DFT results

HfOZr2 (#52), neutral V_O center, 32-atom host supercell; HISS; density of states within about 0.4 eV of the Fermi level: 0.372 states/eV per atom
As3Se4 (#166); r2SCAN+D3(BJ); density of states within about 0.2 eV of the Fermi level: 0.426 states/eV per atom
Au3Hf2Pd (#99), (110)-oriented surface, 7.4 Å thick layer; GGA-PBEsol; work function: 4.52 eV
wolframite-type GaTaO4 (P2/c); HSE; volume: 10.6 Å³/atom
Ca2In8Sn (#65), Hf_Ca center, on 1 of 6 sublattice sites; GGA-PBEsol; substitution energy: 1.12 eV
CHfZr (#156); SevenNet-l3i5 (machine-learned potential) (remark: without LO-TO splitting); top optical phonon: 515 cm-1
Fe2MnNi (#139); PET-OMat-S (machine-learned potential); energy of formation: 0.00 eV/atom
Nb3Pd2 (#139); SevenNet-l3i5 (machine-learned potential); bulk modulus: 188 GPa
Cr2S6Ta (#162); HSE06+D3(BJ); computed band gap: 0.00 eV
RbH (Pm-3m), neutral H vacancy, 32-atom cell; DD-r2SCANH; computed widest gap near the Fermi level: 2.268 eV; computed gap between filled and empty levels: 2.217 eV; net spin moment of the cell: 1 μB; largest spin moment on one atom: 0.013 μB; vs lab value: undoped RbH (Fm-3m): optical gap 4.91 eV (at an unstated temperature, by optical transmission)
GaLaNPd (#129), neutral V_N center, 32-atom simulation cell, with respect to the elemental phases; SevenNet-l3i5 (machine-learned potential); defect formation energy: 1.81 eV
As5ScY4 (#87); PET-OMat-S (machine-learned potential); energy of formation: -1.50 eV/atom
C2Hf5N4Ti (#164), neutral V_N center (site 2 of 2), 36-atom simulation cell, with respect to the elemental phases; r2SCAN+SOC (remark: doubtful: it includes the strain energy of another functional's geometry); defect formation energy: 3.48 eV
Rh2Sn4Zn (#166), (10-11)-oriented surface, 3.7 Å thick layer; r2SCAN+D3(BJ)-ATM; density of states within about 0.2 eV of the Fermi level: 0.624 states/eV per atom
AgBaLaS3 (#11), (010)-oriented surface, 6.4 Å thick layer; HSE; computed band gap: 2.27 eV
NiAs-type PtSn (P63/mmc), Ti substituting for Pt, 1 in 16; r2SCAN+SOC (remark: doubtful); substitution energy: 1.04 eV
CdMg3S3Se (#47); GGA-PBEsol; longitudinal speed of sound in a polycrystal: 5.887 km/s; transverse speed of sound in a polycrystal: 3.412 km/s; elastic Debye temperature: 424.5 K
AgAu4Mn (#123), (101)-oriented surface, 9.4 Å thick layer; GGA-PBEsol (remark: not the ground state); net moment: 0.69 μB/atom
Al3Rh (#194); r2SCAN+rVV10; density of states within about 0.2 eV of the Fermi level: 0.172 states/eV per atom
C4Si3Ti (#156); MACE-MPA-0 (machine-learned potential); bulk modulus: 201 GPa
NbS3Se5W3 (#156), N_S center (site 1 of 3), on 1 of 9 sublattice sites; PET-OMat-S (machine-learned potential) (remark: doubtful: it includes the strain energy of another functional's geometry); substitution energy: 1.83 eV
PdNiSn2 (P-3m1), (10-10) surface, 13.9 Å film; MACE-MPA-0 (machine-learned potential); surface energy: 0.86 J/m2
AuPd2Zr (#139), (100)-oriented surface, 8.1 Å thick layer; r2SCAN+SOC; density of states within about 0.2 eV of the Fermi level: 0.794 states/eV per atom
AsGa6N3P2 (#6), Cd_Ga center (site 4 of 6), on 1 of 12 sublattice sites; mBEEF; density of states within about 0.4 eV of the Fermi level: 0.079 states/eV per atom